Simulation summary

Task: estimate the r²SCAN result for MoB (molybdenum monoboride) (space group Pnma, no. 62).
Answer: ΔE_f -0.49 eV atom⁻¹
In experiments on MoB (phase not stated), the formation enthalpy is -21 kcal/mol (298 K).

Task: estimate the r²SCAN result for CuBi (space group Pmma).
Answer: ΔE_f 0.09 eV atom⁻¹

Q: What does r2SCANh give for Cu16B16PoSe16S15 (space group P1)?
A: The ΔE_f is -0.31 eV atom⁻¹.

Q: What does r2SCANh give for Lu11AgTa4O28 (space group P1) (no spin)?
A: The ΔE_f is -3.45 eV atom⁻¹.

Q: What does HSE give for KGdN2H2 (space group R-3m, no. 166)?
A: The ΔE_f is -0.66 eV atom⁻¹.

Task: estimate the HSE06+D3 result for Mg7Ga8SnSe12S8 (space group P3m1, no. 156).
Answer: ΔE_f -1.05 eV atom⁻¹

Q: What does r2SCAN+rVV10 give for wolframite-type nickel tungstate?
A: The ΔE_f is -2.03 eV atom⁻¹.
As measured, NiWO4 (P2/c) has a formation enthalpy of -1128 kJ/mol (298 K).

Q: What does r²SCAN give for Sr2ZnTaO5F (space group Pc, no. 7)?
A: The ΔE_f is -3.07 eV atom⁻¹.

Q: What does r²SCAN give for LiCaB9 (space group C2/m, no. 12)?
A: The ΔE_f is -0.39 eV atom⁻¹.

Q: What does r²SCAN give for Ti3Fe3Al2 (space group R-3m, no. 166)?
A: The ΔE_f is -0.27 eV atom⁻¹.

Task: estimate the r2SCAN+rVV10 result for CaLu2ZrS6 (space group C2/c, no. 15).
Answer: ΔE_f -2.21 eV atom⁻¹

Task: estimate the r²SCAN result for TiSi2 (space group Immm).
Answer: ΔE_f -0.35 eV atom⁻¹
Experimentally, TiSi2 (Fddd) has a formation enthalpy of -170.9 kJ/mol (powder, high-temperature calorimetry).